1. B₆Nb₂Sc (P6/mmm, No. 191): r2SCAN ρ 5.83 g/cm3, formation energy ΔEcp relative to the most competing phases 1 meV/atom, atomization energy per atom 6.90 eV/atom, D(EF) 0.22 per eV per atom
2. CaO₄Rh₂ (Pnma, No. 62): derived from AMSET without the carriers' screening of phonons (r²SCAN's bands fitted to HSE06's, with spin-orbit coupling), and from the phonons' Boltzmann equation (r²SCAN) ZT_max (n-type, T = 900 K, κph scaled from 300 K) 0.106
3. CdMg₃Se₄ (P-43m, No. 215), bands: hse06, direction: fastest, kelvin: 300, field: 100, length: 50, screening: 0.131: ensemble Monte Carlo (on r²SCAN's valleys corrected by HSE06, with an input set by hand) (remark: with an input chosen by hand) peak electron drift velocity 1.80 10⁷ cm/s, electric field to reach 90% of the maximum electron drift velocity 96 kV/cm, field E_peak of maximum electron drift velocity 120 kV/cm, drop in electron drift velocity from its peak to its value at twice the peak field 30 %, electron drift velocity under an applied field of 100 kV/cm 1.67 10⁷ cm/s, average carrier energy for electrons under a 100 kV/cm applied field 0.225 eV
4. ScAs5O14 (Pnma), (001) surface: r2SCAN surface energy per unit area 0.34 J/m²
5. hexagonal GaTe: HSE06+D3 ΔHf -0.39 eV/atom; vs expt.: GaTe (C2/m): formation enthalpy -78 kJ/mol, or -0.40421 eV/atom (298 K, calorimetry)
6. In7Te10 (R32): r²SCAN+rVV10 cell volume per atom 36.3 Å3/atom; vs expt.: volume 35.52 Å³/atom (diffraction)
7. MnNaO₂ (Pmmn, No. 59), start: r²SCAN: spin-polarised G0W0@r²SCAN energy of the lowest unoccupied d state above the CBM (G0W0 from r2SCAN) 0.00 eV
8. N₂SeSr₄ (Pnma, No. 62), temperature: 300, grain: 20: Boltzmann equation in PET-MAD, on a structure that the potential relaxed and DFT didn't isotropic average of the lattice thermal conductivity κl at 300 K from MLP-based BTE calculations 1.87 W/m·K, lattice thermal conductivity along the most conductive direction at 300 K from the Boltzmann transport equation with a machine-learned potential 3.00 W/m·K, lattice contribution to the thermal conductivity at 300 K, minimized over direction (Boltzmann equation, ML interatomic potential) 1.26 W/m·K, max-to-min anisotropy ratio of the phonon thermal conductivity at 300 K from BTE calculations with a machine-learned force field 2.38, average isotopically pure lattice thermal conductivity at 300 K (BTE, machine-learning potential) 1.88 W/m·K, phonon ⟨Γ/ω⟩ at 300 K (MLIP, BTE) 3.16 %